First-principles data

Formula	Symmetry	System	Functional	Calculated band gap [eV]	experimental value
alpha-PbO2-type tin dioxide (1 0 0)	Pbcn, #60	film thickness 4.8 Å	HSE06	2.65	SnO2 (Pbcn): band gap 3.79 eV (film, (100) face, optical transmittance)
Ga6PNAs4	Cm, #8	-	PBE	0.00	-